First-principles data

EAM (force field) run on NiMo3 in P2/m finished: Hill shear modulus = 91.85 GPa, Young's modulus E in the Hill approximation = 236.7 GPa, Poisson's ratio (Voigt–Reuss–Hill average) = 0.289, aggregate compressional wave velocity VP = 5.670 km s⁻¹, transverse elastic wave velocity in the polycrystal = 3.090 km s⁻¹, Debye temperature ΘD from the average sound velocity = 416.5 K
PET-OMat-S (machine-learned potential) run on anti-K2NiF4-type Ca4P2O finished: Hill shear modulus = 44.30 GPa, Young's modulus E in the Hill approximation = 107.5 GPa, c11 = 134.4 GPa, c12 = 24.90 GPa, c13 = 30.68 GPa, c33 = 120.2 GPa
MACE-MPA-0 (machine-learned potential) run on CaLa2NbO6 in P21/c finished: Hill shear modulus = 44.12 GPa, Young's modulus E in the Hill approximation = 118.7 GPa
SevenNet-0 (machine-learned potential) run on MgZn5O6 in R3 finished: Hill shear modulus = 40.48 GPa, Young's modulus E in the Hill approximation = 110.1 GPa, c11 = 186.5 GPa, c12 = 111.2 GPa, c13 = 94.86 GPa, c33 = 200.8 GPa
PET-OMAD-S (machine-learned potential) run on ScMgGe in P63/mmc finished: Hill shear modulus = 43.32 GPa, Young's modulus E in the Hill approximation = 108.2 GPa, Poisson's ratio (Voigt–Reuss–Hill average) = 0.248, aggregate compressional wave velocity VP = 5.526 km s⁻¹, transverse elastic wave velocity in the polycrystal = 3.197 km s⁻¹, Debye temperature ΘD from the average sound velocity = 399.2 K
SevenNet-l3i5 (machine-learned potential) run on Cs4GaNbBr12 in R-3m finished: Hill shear modulus = 3.10 GPa, Young's modulus E in the Hill approximation = 8.08 GPa, c11 = 12.81 GPa, c12 = 5.09 GPa, c13 = 4.10 GPa, c33 = 10.50 GPa
MACE-MPA-0 (machine-learned potential) run on cubic SrHfO3 in Pm-3m finished: Hill shear modulus = 98.94 GPa, Young's modulus E in the Hill approximation = 247.1 GPa, c11 = 333.0 GPa, c12 = 79.19 GPa, c44 = 83.70 GPa, Poisson's ratio (Voigt–Reuss–Hill average) = 0.249; vs measured: SrHfO3 (Pnma): Young's modulus 219.8 GPa (polycrystal); SrHfO3 (orthorhombic perovskite, Pnma): shear modulus 87.9 GPa (ceramic, 298 K, 91% dense, ultrasonic pulse-echo)
r²SCAN run on 4H-Ge finished: Hill shear modulus = 55.17 GPa, Young's modulus E in the Hill approximation = 132.7 GPa, c11 = 154.1 GPa, c12 = 41.39 GPa, c13 = 26.29 GPa; vs measured: Ge (Fd-3m): shear modulus 52 GPa (300 K), Young's modulus 131.6 GPa (isotropic aggregate from single-crystal elastic constants)
PET-OMAD-S (machine-learned potential) run on ordered Cd0.5Hg0.5Se0.5Te0.5 in P3m1 finished: Hill shear modulus = 12.58 GPa, Young's modulus E in the Hill approximation = 34.54 GPa, c11 = 63.47 GPa, c12 = 40.67 GPa, c13 = 31.11 GPa, c33 = 74.32 GPa
PET-OMat-S (machine-learned potential) run on Cr4AlN3 in P63/mmc finished: Hill shear modulus = 81.96 GPa, Young's modulus E in the Hill approximation = 216.2 GPa, c11 = 271.0 GPa, c12 = 133.4 GPa, c13 = 170.5 GPa, c33 = 321.6 GPa
PET-OMat-S (machine-learned potential) run on CsZrCl3 in P63/mmc finished: Hill shear modulus = 7.12 GPa, Young's modulus E in the Hill approximation = 18.54 GPa, c11 = 17.57 GPa, c12 = 9.61 GPa, c13 = 11.51 GPa, c33 = 59.09 GPa
PET-OMAD-S (machine-learned potential) run on ordered Hf0.5Zr0.5WMo in Imm2 finished: Hill shear modulus = 61.05 GPa, Young's modulus E in the Hill approximation = 166.0 GPa, Poisson's ratio (Voigt–Reuss–Hill average) = 0.359, aggregate compressional wave velocity VP = 4.652 km s⁻¹, transverse elastic wave velocity in the polycrystal = 2.179 km s⁻¹, Debye temperature ΘD from the average sound velocity = 279.4 K
PET-OMat-S (machine-learned potential) run on Co3Cd4 in C2/m finished: Hill shear modulus = 24.08 GPa, Young's modulus E in the Hill approximation = 65.80 GPa
GFN1-xTB (tight binding) run on Ga2Al3NAs4 in I-4m2 finished: Hill shear modulus = 27.65 GPa, Young's modulus E in the Hill approximation = 72.39 GPa, c11 = 121.1 GPa, c12 = 37.15 GPa, c13 = 48.51 GPa, c33 = 71.53 GPa
MEAM (force field) run on LiMg2 in P-62m finished: Hill shear modulus = 10.56 GPa, Young's modulus E in the Hill approximation = 27.94 GPa, relative total energy (P-3m1 phase taken as zero) = -12.30 meV/atom
PET-OMat-S (machine-learned potential) run on Ga2AlN3 in P3m1 finished: Hill shear modulus = 112.4 GPa, Young's modulus E in the Hill approximation = 277.9 GPa, c11 = 354.7 GPa, c12 = 101.2 GPa, c13 = 70.09 GPa, c33 = 384.8 GPa